Calculated properties

Calculations on MgPb5 (space group I4/mcm) with r2SCAN meta-GGA yield a density ρ of 9.55 g cm⁻³, an E_compound − E_competing phases of 60 meV/atom, a cohesive energy per atom of 2.62 eV per atom and a density of states at the Fermi level of 0.43 per eV per atom. Calculations on CrReO4 (space group C2/m) with r²SCAN+U yield a largest atom-resolved magnetic moment of 2.33 μ_B, a magnetization of 0.00 T and an energy of the lowest non-ferromagnetic order relative to the ferromagnetic state of -43 meV per magnetic atom. When CrReO4 (C2/m) is measured, the ordered moment is 1.91 μB (for Cr, 2 K, neutron powder diffraction). Calculations on Y4Zr3O12 (space group P-1) with r2SCAN meta-GGA yield a density ρ of 5.41 g cm⁻³, an E_compound − E_competing phases of -13 meV/atom and a cohesive energy per atom of 7.40 eV per atom. With HSE06 hybrid DFT, we obtain for AuAsO4 (space group C2/c) a calculated band gap of 3.72 eV.